Computed values

Within r2SCAN+rVV10, AgCuI2(111) [I-42d] is found to have a surface energy σ of 0.22 J/m2.
Within DFT-r2SCAN, Ag2GaBO4 [I-4] is found to have an average volume per atom of 11.2 A^3/atom.
Within DFT-r2SCAN, BaPd3P2 [C2/m] is found to have a crystallographic density Dx of 7.76 g/cc, a ΔE vs. competing phases of 50 meV atom⁻¹, a cohesive energy of 4.30 eV/atom and a DOS at EF of 0.42 per eV per atom.
Within DFT-r2SCAN, Hf4Fe4Ge7 [I4/mmm] is found to have a crystallographic density Dx of 10.43 g/cc, a ΔE vs. competing phases of 10 meV atom⁻¹, a cohesive energy of 5.19 eV/atom and a DOS at EF of 0.43 per eV per atom.
Within diffusion Monte Carlo on cohesion (with LDA's fixed nodes, against r2SCAN), thortveitite (Sc2Si2O7) [C2/m] is found to have a diffusion Monte Carlo correction to the cohesive energy of 0.03 eV/atom.
Within HSE06+D3, CrO(PO4) [P4/n] (remark: the magnetic order is undecided) is found to have a net magnetization of 0.14 Bohr magnetons per atom.
MnSiO3 [C2/c] was studied in DFT-HSE06, where its net magnetization equals 0.00 Bohr magnetons per atom.
Pd3Te8 [R-3] was studied in DFT-r2SCAN, where its shear modulus of elasticity equals 29 GPa and its Young's modulus equals 76 GPa.
Within DFT-PBEsol, Ti4SiN3(10-10) [P6_3/mmc] is found to have a work function of 3.34 eV.
La2PtZn [P2_1/m] was studied in DFT-r2SCAN, where its ΔEf equals -0.79 eV/atom.
Within DFT-r2SCAN, Rh4SiAs3 [Pm] is found to have a crystallographic density Dx of 9.11 g/cc, a ΔE vs. competing phases of 30 meV atom⁻¹, a cohesive energy of 5.00 eV/atom and a DOS at EF of 0.36 per eV per atom.
Within DFT-r2SCAN, AgCrS2 [R3m] is found to have an average volume per atom of 18.3 A^3/atom. In the lab, it shows a volume of 17.93 Å³/atom (4 K, diffraction).
Ti3ZnN [Cmcm] was studied in DFT-r2SCAN, where its net magnetization equals 0.00 Bohr magnetons per atom.
Within diffusion Monte Carlo on cohesion (with LDA's fixed nodes, against r2SCAN+rVV10), K4Sr(CN2)3 [Im-3m] is found to have a diffusion Monte Carlo correction to the cohesive energy of -0.09 eV/atom.
Ba2LuBiO6(01-12) [R-3] was studied in DFT-r2SCAN, where its surface energy σ equals 1.08 J/m2.
Within DFT-r2SCAN, Ba4Sc3O10 [I4/mmm] is found to have a shear modulus of elasticity of 47.2 GPa and a Young's modulus of 124 GPa.